DFT results

hybrid DFT (HSE06) run on BaZnCd3 [#107], on the lattice of BaZnIn3 (remark: without LO-TO splitting) finished: highest zone-center phonon frequency = 128 cm⁻¹
r²SCAN+D3(BJ) run on InS [#42] (remark: without LO-TO splitting) finished: highest zone-center phonon frequency = 296 cm⁻¹ [lab value: InS (Pnnm): highest zone-centre phonon = 317.6 cm⁻¹ (single crystal, 300 K, Raman scattering)]
hybrid DFT (HSE06) run on Ti2CSi [#194], +1.5% biaxial strain in the (0001) plane (remark: without LO-TO splitting) finished: highest zone-center phonon frequency = 637 cm⁻¹
DFT (PBEsol) run on TiY3N4 [Pm] (remark: without LO-TO splitting) finished: highest zone-center phonon frequency = 567 cm⁻¹
DFT (PBEsol) run on YZrTi2P2 [I4mm] (remark: without LO-TO splitting) finished: highest zone-center phonon frequency = 347 cm⁻¹
DFT (PBEsol) run on SnSi6C [#156], at 5 GPa (remark: without LO-TO splitting) finished: highest zone-center phonon frequency = 600 cm⁻¹
MACE-MPA-0 (machine-learned potential) run on Ca4Sn2SeS7 [Pm] (remark: without LO-TO splitting) finished: highest zone-center phonon frequency = 301 cm⁻¹
PET-OMat-S (machine-learned potential) run on In2AlP2As [Cm] (remark: without LO-TO splitting) finished: highest zone-center phonon frequency = 404 cm⁻¹
DFT (r2SCAN) run on TiSiO4 [#88], on the lattice of ZrSiO4 (remark: without LO-TO splitting) finished: highest zone-center phonon frequency = 783 cm⁻¹
PET-MAD-S 1.6 (machine-learned potential) run on RbAlSiO4 [I-4] (remark: without LO-TO splitting) finished: highest zone-center phonon frequency = 1027 cm⁻¹
DFT (PBEsol) run on rock-salt NaF (remark: doubtful; without LO-TO splitting) finished: highest zone-center phonon frequency = 250 cm⁻¹ [lab value: highest zone-centre phonon = 250.5 cm⁻¹]
hybrid DFT (HSE06) run on Hf3SnH [Pm-3m] (remark: without LO-TO splitting) finished: highest zone-center phonon frequency = 848 cm⁻¹
PET-OMat-S (machine-learned potential) run on SnFCl [P4/nmm] (remark: without LO-TO splitting) finished: highest zone-center phonon frequency = 275 cm⁻¹
hybrid DFT (HSE06) run on AgMn2TlTe4 [#121] (remark: without LO-TO splitting) finished: highest zone-center phonon frequency = 184 cm⁻¹
DFT (PBEsol) run on TaPt5 [#12], -3% biaxial strain in the (001) plane (remark: without LO-TO splitting) finished: highest zone-center phonon frequency = 200 cm⁻¹
hybrid DFT (HSE06) run on Zr2AlC [#166] (remark: without LO-TO splitting) finished: highest zone-center phonon frequency = 587 cm⁻¹